Crystal  Symmetry  Theory  Result  measured
La2ZnO4  Pnma  Boltzmann equation in r²SCAN  Wigner coherence term as a fraction of the total lattice thermal conductivity at room temperature (r2SCAN, Boltzmann transport) 10.12 %; max-to-min anisotropy ratio of the phonon thermal conductivity at room temperature from r²SCAN BTE calculations 1.66; lowest directional κ_L at room temperature (r2SCAN, phonon BTE) 2.72 W/(m K); r2SCAN BTE mode-averaged phonon linewidth normalized by frequency at room temperature 3.38 %; r²SCAN-calculated mean κ_ph at room temperature 3.69 W/(m K)  -
scheelite ScVO₄  -  Boltzmann equation in r²SCAN  Wigner coherence term as a fraction of the total lattice thermal conductivity at room temperature (r2SCAN, Boltzmann transport) 12.68 %; max-to-min anisotropy ratio of the phonon thermal conductivity at room temperature from r²SCAN BTE calculations 1.46; lowest directional κ_L at room temperature (r2SCAN, phonon BTE) 4.17 W/(m K); r2SCAN BTE mode-averaged phonon linewidth normalized by frequency at room temperature 2.52 %; κ_l,avg (300 K, phonon BTE, r2SCAN) 5.46 W/(m K); average lattice thermal conductivity at room temperature for a grain size of 20 nm (r2SCAN) 3.75 W/(m K)  -
RbKTe  P4/nmm  Boltzmann equation in r²SCAN+rVV10  Wigner coherence term as a fraction of the total lattice thermal conductivity at room temperature (r2SCAN, Boltzmann transport) 8.00 %; max-to-min anisotropy ratio of the phonon thermal conductivity at room temperature from r²SCAN BTE calculations 1.26; lowest directional κ_L at room temperature (r2SCAN, phonon BTE) 0.73 W/(m K); r2SCAN BTE mode-averaged phonon linewidth normalized by frequency at room temperature 4.40 %; κ_l,avg (300 K, phonon BTE, r2SCAN) 0.86 W/(m K)  -
Mg4ZnTe5  R3m  Boltzmann equation in r²SCAN+rVV10  Wigner coherence term as a fraction of the total lattice thermal conductivity at room temperature (r2SCAN, Boltzmann transport) 1.22 %; max-to-min anisotropy ratio of the phonon thermal conductivity at room temperature from r²SCAN BTE calculations 1.19; lowest directional κ_L at room temperature (r2SCAN, phonon BTE) 7.69 W/(m K); r2SCAN BTE mode-averaged phonon linewidth normalized by frequency at room temperature 0.92 %; κ_l,avg (300 K, phonon BTE, r2SCAN) 8.65 W/(m K); average lattice thermal conductivity at room temperature for a grain size of 20 nm (r2SCAN+rVV10) 2.25 W/(m K)  -
Sr5Al6O14  Cmc21  Boltzmann equation in r²SCAN  Wigner coherence term as a fraction of the total lattice thermal conductivity at room temperature (r2SCAN, Boltzmann transport) 21.35 %; r2SCAN BTE mode-averaged phonon linewidth normalized by frequency at room temperature 1.79 %  -
Li8SiO6  P63cm  Boltzmann equation in r²SCAN  Wigner coherence term as a fraction of the total lattice thermal conductivity at room temperature (r2SCAN, Boltzmann transport) 9.00 %; max-to-min anisotropy ratio of the phonon thermal conductivity at room temperature from r²SCAN BTE calculations 1.15; lowest directional κ_L at room temperature (r2SCAN, phonon BTE) 7.87 W/(m K); r2SCAN BTE mode-averaged phonon linewidth normalized by frequency at room temperature 2.10 %; r²SCAN-calculated mean κ_ph at room temperature 8.65 W/(m K)  -
BaRuTeO₆  P312  Boltzmann equation in r²SCAN  Wigner coherence term as a fraction of the total lattice thermal conductivity at room temperature (r2SCAN, Boltzmann transport) 3.92 %; r2SCAN BTE mode-averaged phonon linewidth normalized by frequency at room temperature 1.65 %  -
CaBe₂As₂  P3̄m1  Boltzmann equation in r²SCAN  Wigner coherence term as a fraction of the total lattice thermal conductivity at room temperature (r2SCAN, Boltzmann transport) 0.41 %; max-to-min anisotropy ratio of the phonon thermal conductivity at room temperature from r²SCAN BTE calculations 1.98; lowest directional κ_L at room temperature (r2SCAN, phonon BTE) 15.62 W/(m K); r2SCAN BTE mode-averaged phonon linewidth normalized by frequency at room temperature 0.61 %; r²SCAN-calculated mean κ_ph at room temperature 25.81 W/(m K)  -
MgAl₂SiN₄  I4̄2m  Boltzmann equation in r²SCAN  Wigner coherence term as a fraction of the total lattice thermal conductivity at room temperature (r2SCAN, Boltzmann transport) 0.15 %; max-to-min anisotropy ratio of the phonon thermal conductivity at room temperature from r²SCAN BTE calculations 1.06; lowest directional κ_L at room temperature (r2SCAN, phonon BTE) 119.09 W/(m K); r2SCAN BTE mode-averaged phonon linewidth normalized by frequency at room temperature 0.23 %; r²SCAN-calculated mean κ_ph at room temperature 124.0 W/(m K)  -
cubic Mg₂Ge  -  Boltzmann equation in r²SCAN  Wigner coherence term as a fraction of the total lattice thermal conductivity at room temperature (r2SCAN, Boltzmann transport) 2.10 %; max-to-min anisotropy ratio of the phonon thermal conductivity at room temperature from r²SCAN BTE calculations 1.00; smallest principal value of the lattice thermal conductivity tensor at room temperature calculated with the r²SCAN functional 10.1 W/(m K); r2SCAN BTE mode-averaged phonon linewidth normalized by frequency at room temperature 1.14 %; κ_l,avg (300 K, phonon BTE, r2SCAN) 10.12 W/(m K)  thermal conductivity 6.28 W/(m K) (300 K, measured total)
Te₄O₉  R3̄  Boltzmann equation in r²SCAN+rVV10  Wigner coherence term as a fraction of the total lattice thermal conductivity at room temperature (r2SCAN, Boltzmann transport) 12.37 %; max-to-min anisotropy ratio of the phonon thermal conductivity at room temperature from r²SCAN BTE calculations 2.61; lattice thermal conductivity along the least conductive direction at room temperature (dispersion-corrected r2SCAN) 1.32 W/(m K); average frequency-normalised phonon broadening at room temperature from r2SCAN including dispersion interactions 1.9 %; κ_l,avg (300 K, phonon BTE, r2SCAN) 2.72 W/(m K)  -
Li₂ZnSiS₄  Pc  Boltzmann equation in r²SCAN  Wigner coherence term as a fraction of the total lattice thermal conductivity at room temperature (r2SCAN, Boltzmann transport) 1.91 %; max-to-min anisotropy ratio of the phonon thermal conductivity at room temperature from r²SCAN BTE calculations 1.20; lowest directional κ_L at room temperature (r2SCAN, phonon BTE) 6.73 W/(m K); r2SCAN BTE mode-averaged phonon linewidth normalized by frequency at room temperature 1.39 %; r²SCAN-calculated mean κ_ph at room temperature 7.37 W/(m K)  -